Computed values

formula & symmetry & case & functional & remark & result & measured \\
\hline
In$_4$Al$_2$AsSb$_5$ & P3m1 & - & SCAN & - & heat of formation -0.19 eV atom⁻¹ & - \\
TiSiO4 & Cmmm & - & r2SCAN & - & softest optical mode frequency at q = 0 (negative if unstable) 122.9 1/cm & - \\
CrAlS$_3$ & Cmc2$_1$ & - & HLE17 & - & electron effective mass 0.80 m0 & - \\
BaSrBiSbO$_6$ & R3 & - & r2SCAN & - & cell volume per atom 15.3 A^3/atom & - \\
Au$_2$CuSn & R3m & -1% biaxial strain in the (10-10) plane & vdW-DF-cx & - & cell volume per atom 18.9 A^3/atom & - \\
Sr$_3$Zn$_4$ & Immm & - & optB88-vdW & - & calculated E$_g$ 0.00 eV & - \\
Ba$_2$LaNbO$_6$ & I4/m & -0.8% uniaxial strain along [100] & HSE06 & - & cell volume per atom 16.0 A^3/atom & unstrained Ba2LaNbO6 (C2/m): volume 16.10 Å³/atom (diffraction) \\
IrPtCu & P4/nmm & - & LDA & - & average DOS within approximately ±0.2 eV of the Fermi level 0.648 states/eV per atom & - \\
Mg$_3$PdAl$_3$Ge$_2$ & P$\bar{6}$2m & - & r2SCAN & - & lattice parameter a 6.731 Å; lattice constant c 4.020 Å; crystallographic density D$_x$ 4.270 g/cm^3; mean nearest-neighbor separation 2.637 Å & - \\
Cd$_4$Zn$_4$S$_7$Se & P3m1 & - & PBEsol & - & heat of formation -0.69 eV atom⁻¹ & - \\
Ta$_2$Li & P2$_1$/m & at 5 GPa & PBEsol & - & cell volume per atom 16.4 A^3/atom & - \\
Cs$_3$RbAu$_2$AsP & Pm & on the lattice of Cs3KAu2AsP & PBEsol0 & - & calculated lowest direct bandgap 2.103 eV & - \\
sodium hydrogen selenide & Ama2 & - & PBEsol & - & cell volume per atom 24.8 A^3/atom & - \\
Sr$_2$Ru$_2$NiIrAs$_4$ & C222 & -3.6% biaxial strain in the (010) plane & r2SCAN+SOC & - & average DOS within approximately ±0.2 eV of the Fermi level 0.445 states/eV per atom; energy relative to the unstrained structure 26.70 meV per atom; direction-averaged in-plane stress σ$_{ip}$ (positive for tension) -6.373 GPa & - \\
Sb$_3$GaSe$_3$STe$_2$ & Cm & - & HSE06+D3(BJ) & doubtful: it includes the strain energy of another functional's geometry & mixing energy relative to Sb$_3$GaSe$_4$Te$_2$ and Sb$_3$GaS$_4$Te$_2$ in the Cm structure -5.374 meV per atom & - \\
strontium hafnate & Cmcm & +1.5% biaxial strain in the (001) plane & HSE06 & - & calculated lowest direct bandgap 4.766 eV & SrHfO3 (Pnma): band gap 6.1 eV (film, spectroscopic ellipsometry) \\